Calculated properties

Formula & Space group & System & Method & Remark & Average volume per atom [Å3/atom] & measured \\
\hline
MgSnAs$_{2}$ & R3m & -0.75% [11$\bar{2}$0] uniaxial strain & DFT-PBE & - & 29.2 & - \\
CuIn$_{2}$PS$_{2}$ & I$\bar{4}$m2 & P = 3 GPa & PET-OMat-S (machine-learned potential) & - & 22.3 & - \\
CsYCdSe$_{3}$ & Cmcm & +2% isotropic strain within the (010) plane & AM05 & - & 32.7 & unstrained CsYCdSe3 (Cmcm): volume 30.91 Å³/atom (153 K, diffraction) \\
MoWTe$_{4}$ & C2/m & -1% [010] uniaxial strain & rVV10 & - & 26.5 & - \\
cubic SrHfO$_{3}$ & - & P = 5 GPa & DFT-PBE & - & 13.9 & - \\
VCoP$_{2}$S$_{6}$ & C2 & - & rVV10 & - & 19.3 & - \\
VHf$_{2}$NbC$_{4}$ & Pmmm & -1% isotropic strain within the (001) plane & MACE-MPA-0 (machine-learned potential) & - & 11.3 & - \\
CrTi$_{2}$HfN$_{4}$ & Pmmm & -2% isotropic strain within the (001) plane & DFT-PBEsol & - & 9.4 & - \\
Mn$_{3}$Co$_{3}$Sn$_{2}$ & Amm2 & -1% isotropic strain within the (001) plane & DFT-r2SCAN & doubtful & 14.8 & - \\
HfNbC$_{2}$ & P4/mmm & - & MACE-MPA-0 (machine-learned potential) & - & 12.0 & - \\
MgZnO$_{2}$ & Imma & - & DFT (LDA) & - & 9.2 & - \\
Ni8TmP2 & C2/m & - & DFT-PBE & - & 12.1 & - \\
W2NbMoGe2Si6 & Pm & +1% biaxial strain in the (001) plane & PET-MAD-S 1.6 (machine-learned potential) & - & 14.2 & - \\
BaNiF4 & Cmc21 & -0.75% uniaxial strain along [100] & DFT-PBEsol & - & 14.2 & unstrained BaNiF4 (Cmc21): volume 14.59 Å³/atom (296 K, diffraction) \\
Nb3ZrO8 & Cmmm & - & SevenNet-l3i5 (machine-learned potential) & - & 10.8 & - \\
Mn$_{16}$HgAl$_{12}$ & I$\bar{4}$3m & - & DFT-PBE & - & 14.4 & - \\
ε-FeSi & P213 & - & DFT-PBEsol & - & 10.7 & - \\
Ga$_{7}$P$_{4}$As$_{3}$ & R3 & +0.5% isotropic strain within the (0001) plane & DFT-PBEsol & - & 21.3 & - \\
TiTaAl$_{2}$ & P4/mmm & - & PET-OMat-S (machine-learned potential) & - & 16.5 & - \\
Al$_{4}$PAs$_{2}$Sb & P3m1 & - & DFT-r2SCAN & - & 23.8 & - \\
PbVN$_{2}$ & R$\bar{3}$m & - & PET-OMat-S (machine-learned potential) & - & 13.0 & - \\
Ba$_{2}$ZrSnO$_{6}$ & P4/mmm & -0.5% isotropic strain within the (001) plane & DFT-PBEsol & - & 14.3 & - \\
Ba$_{2}$TiSnO$_{6}$ & P4mm & +1.5% [110] uniaxial strain & PET-MAD-S 1.6+D3(BJ) (machine-learned potential) & - & 13.5 & - \\
Ge & Pm$\bar{3}$m & P = 10 GPa & DFT-PBE & - & 17.8 & Ge (Fd-3m) at ambient pressure: volume 22.64 Å³/atom (298 K, diffraction) \\
fluorite CaF$_{2}$ & - & P = 2.5 GPa & PET-MAD-S 1.6+D3(BJ) (machine-learned potential) & - & 13.0 & CaF2 (Fm-3m) at ambient pressure: volume 13.59 Å³/atom (298 K, diffraction) \\
Ge$_{5}$Si$_{3}$ & Cm & +2% isotropic strain within the (001) plane & GFN1-xTB (tight binding) & - & 24.0 & - \\
Ga3AlAs4 & Cm & - & PET-MAD-S 1.6 (machine-learned potential) & - & 22.9 & - \\
Al$_{7}$GaP$_{4}$As$_{4}$ & Pmm2 & - & PET-OMAD-S (machine-learned potential) & - & 21.6 & - \\
Heusler Ni$_{2}$ZnGe & - & P = 3 GPa & DFT-PBEsol & - & 11.6 & - \\
SnSi3CGe3 & Cm & +0.75% uniaxial strain along [010] & GFN1-xTB (tight binding) & - & 20.2 & - \\
Mo$_{3}$WS$_{8}$ & Pmm2 & +1.6% isotropic strain within the (010) plane & GFN1-xTB (tight binding) & doubtful: it relaxed to a cell whose proportions differ from the given one's by over 8% & 18.1 & - \\
SnHf$_{5}$N$_{8}$ & R$\bar{3}$m & -2% isotropic strain within the (0001) plane & DFT-PBE & - & 13.1 & - \\